Simulation summary

| formula | space group | system | functional | remark | top zone-centre optical mode [cm⁻¹] | expt. |
|---|---|---|---|---|---|---|
| CdMg3Te4 | Pmm2 | - | PBEsol+D3(BJ) | without LO-TO splitting | 284 | - |
| Hf2Si | I4/mcm | -1.2% biaxial strain in the (001) plane | r2SCAN meta-GGA | without LO-TO splitting | 361 | - |
| CaZnGe | F-43m | - | HSE06 hybrid DFT | without LO-TO splitting | 223 | - |
| VIr2Zn | P4/mmm | +2% biaxial strain in the (001) plane, other dimensions held | PET-OMat-S (machine-learned potential) | without LO-TO splitting | 258 | - |
| TiV | Pm-3m | - | DFT (PBEsol) | not the ground state; doubtful; without LO-TO splitting | 239 | - |
| Ag2ZnSiO4 | Pc | +1.5% biaxial strain in the (001) plane | HSE06 hybrid DFT | without LO-TO splitting | 922 | - |
| Cu2TlAlOSe3 | P1 | - | SevenNet-0 (machine-learned potential) | without LO-TO splitting | 662 | - |
| Hf2GaC | R-3m | -0.75% uniaxial strain along [11-20] | DFT (PBEsol) | without LO-TO splitting | 615 | - |
| ZnTe | F-43m | - | DFT (PBEsol) | without LO-TO splitting | 181 | highest zone-centre phonon = 177 cm⁻¹ (zinc blende, single crystal, 300 K, off-resonance Raman) |
| Ti2W3 | R-3m | +3% biaxial strain in the (0001) plane | DFT (PBEsol) | without LO-TO splitting | 266 | - |
| anti-Ruddlesden–Popper Ca4Bi2O | - | +1.5% shear strain between [100] and [001] | DFT (PBEsol) | without LO-TO splitting | 313 | - |
| TiNBr | R-3m | -3% uniaxial strain along [11-20] | optB88-vdW | without LO-TO splitting | 604 | - |
| SrCa2Se3 | P-3m1 | - | PET-OMAD-S (machine-learned potential) | without LO-TO splitting | 247 | - |
| Pd2AuIn4 | C2/m | - | HSE06 hybrid DFT | doubtful: the k-mesh, or the interpolation on it, may be too coarse; without LO-TO splitting | 162 | - |
| Cs4Na2Li2TeSe3 | Fmm2 | at 1.5 GPa | HSE06 hybrid DFT | without LO-TO splitting | 299 | - |
| HgZn4Te5 | Imm2 | - | r2SCAN meta-GGA | without LO-TO splitting | 185 | - |
| BaBi2Te4 | R-3m | - | r²SCAN+rVV10 | without LO-TO splitting | 142 | - |
| Mg2Zn2Se3Te | C2 | on the lattice of Cd2Zn2Se3Te | DFT (PBEsol) | without LO-TO splitting | 274 | - |
| BeMgGeTe4 | I-4 | - | r2SCAN meta-GGA | without LO-TO splitting | 435 | - |
| Cs2ZnH4 | I4/mmm | - | r2SCAN meta-GGA | without LO-TO splitting | 1274 | - |
| NaPS | P2_1/m | - | DFT (PBEsol) | without LO-TO splitting | 539 | - |
| NbNi2Si3 | P-4m2 | - | HISS | without LO-TO splitting | 385 | - |
| CsKIn2O2 | Cm | - | DFT-LDA | without LO-TO splitting | 393 | - |
| In3Al3P2Sb4 | P3m1 | at 1.5 GPa | PET-OMAD-S (machine-learned potential) | without LO-TO splitting | 417 | - |